cubic CaPb3 (space group Pm-3m, no. 221) by PET-OMAD-S (machine-learned potential) → polycrystalline longitudinal elastic wave velocity vl 2.524 km/s, shear sound speed (polycrystalline) 1.261 km/s, Debye temperature from elastic constants 137.5 K
zincblende CuCl (space group F-43m, no. 216) by DFT (PBE) → electron effective mass 0.22 m₀ [measured: electron mass 0.415 m_e (γ)]
cubic ordered Ba0.5Sr0.5 (space group Pm-3m, no. 221) by PET-OMAD-S (machine-learned potential) → atomic volume 55.3 Å³ per atom
tetragonal Na2HgO2 (space group I4/mmm, no. 139), P = 5 GPa by HSE06@PBE → theoretical band gap 2.87 eV
trigonal ordered Ga0.25Al0.75N (space group P3m1, no. 156) by DFT (PBEsol) → lattice parameter a 3.130 Å, c 10.08 Å, ρ 4.013 g cm⁻³, ⟨dNN⟩ 1.902 Å
tetragonal Au2CuAl (space group I-4m2, no. 119) by DFT (r2SCAN) (remark: without LO-TO splitting) → highest Γ-point phonon frequency 219 1/cm
GaP, -0.5% equibiaxial strain in (001) by DFT (PBEsol) → electron effective mass 0.31 m₀ [measured: GaP (F-43m): electron mass 0.25 m_e (n-type, cyclotron mass, B along [100], pulsed-field cyclotron resonance)]
rocksalt PbSe, -1% equibiaxial strain in (111) by SCAN → atomic volume 28.8 Å³ per atom [measured: unstrained PbSe (Fm-3m): volume 28.67 Å³/atom (298 K, diffraction)]
cubic Nb6GaSn (space group Pm-3, no. 200) by DFT (r2SCAN) → DOS near EF (about ±0.4 eV) 1.142 states/eV per atom, highest phonon frequency at q = 0 for the cell used in the calculation 209.7 1/cm
half-Heusler TiCoSb (space group F-43m), -1.2% biaxial strain in the (001) plane by GLLB-SC → theoretical lowest direct bandgap 2.277 eV
cubic ordered Ta0.25Nb0.75 (space group Fm-3m, no. 225) by DFT (PBE) → DOS near EF (about ±0.4 eV) 1.386 states/eV per atom, highest phonon frequency at q = 0 for the cell used in the calculation 203.9 1/cm, mixing energy relative to Nb and Ta in the Im-3m structure -0.213 meV/atom
zinc-blende CdS (space group F-43m) by PET-OMAD-S (machine-learned potential) → Debye temperature from elastic constants 212.7 K [measured: CdS (wurtzite, P63mc): Debye temperature 215 K (calorimetric, low-temperature limit)]
hexagonal InPd2Sb (space group P-6m2, no. 187) by DFT (PBEsol) → K0 120 GPa
trigonal CaSr2Bi2 (space group P-3m1, no. 164) by HSE06@PBE → theoretical band gap 0.65 eV
rock-salt LaSb (space group Fm-3m) by PET-OMAD-S (machine-learned potential) → second-order elastic constant C11 127.1 GPa, second-order elastic constant C12 24.66 GPa, second-order elastic constant C44 -2.45 GPa
L12 AuPd3 by DFT (PBEsol) (remark: without LO-TO splitting) → highest Γ-point phonon frequency 211 1/cm
2H-SiC (space group P63mc), +3% biaxial strain in the (10-10) plane by DFT (PBEsol) → polycrystalline longitudinal elastic wave velocity vl 11.64 km/s, shear sound speed (polycrystalline) 7.564 km/s, Debye temperature from elastic constants 1115 K [measured: unstrained SiC (3C, F-43m): Debye temperature 1200 K; unstrained SiC (phase not stated): longitudinal speed of sound 13.06 km/s (approximate), transverse speed of sound 7750 m/s (ceramic, ultrasonic pulse-echo)]
rocksalt TiC by DFT (PBE) → DOS near EF (about ±0.2 eV) 0.148 states/eV per atom
tetragonal ordered LaSb0.5P0.5 (space group P4/mmm, no. 123) by DFT (PBEsol) → K0 65 GPa
tetragonal Sc2SN (space group P4/mmm, no. 123) by DFT (LDA) → atomic volume 13.8 Å³ per atom
rocksalt SnAs (space group Fm-3m, no. 225) by PET-OMAD-S (machine-learned potential) → K0 69 GPa
fluorite-type LaH2 (space group Fm-3m, no. 225), +3% biaxial (001) strain at constant perpendicular cell length by PBE+SOC → theoretical band gap 0.00 eV [measured: unstrained LaH2 (Fm-3m): band gap 0 eV (metallic, no gap)]
cubic YB6 (space group Pm-3m, no. 221), P = 5 GPa by DFT (r2SCAN) → λe-ph 0.988 [measured: YB6 (hexaboride, Pm-3m) at ambient pressure: electron–phonon coupling constant 0.9 (single crystal, tunnelling, tunneling spectroscopy)]
tetragonal Zr3CN2 (space group I4/mmm, no. 139) by PET-OMat-S (machine-learned potential) → K0 232 GPa